orthorhombic CaZrO3 in Pnma | r2SCAN+rVV10 | K0: 167 GPa; vs experimental value: bulk modulus = 154 GPa (GdFeO3-type perovskite, isothermal, from high-pressure compression)
Na2Zn3(SeO3)4 in C2/c, no. 15 | BEEF-vdW | cell volume per atom: 16 Å³ per atom; vs experimental value: volume = 14.16 Å³/atom (293 K, diffraction)
PtSe2 (platinum(IV) selenide) in P-3m1, no. 164 | HSEsol | theoretical minimum direct energy gap: 0.87 eV
PrPt2 in Fd-3m, no. 227, geometry: r2SCAN | RPA | heat of formation: -1.1 eV atom⁻¹
orthorhombic perovskite terbium scandate | r2SCANh | cell volume per atom: 12 Å³ per atom; vs experimental value: volume = 12.39 Å³/atom (diffraction)
fcc iridium in Fm-3m, no. 225 | r2SCAN+D3 | cell volume per atom: 14 Å³ per atom; vs experimental value: volume = 14.15 Å³/atom (diffraction)
B20 RuGe in P213 | r2SCAN+rVV10 | E_coh: 5.66 eV atom⁻¹
eulytine-type bismuth orthogermanate | revPBE+D3 | high-frequency dielectric constant ε∞: 4.65; vs experimental value: electronic permittivity = 4.335 (cubic eulytite, single crystal, 300 K, IR reflectivity)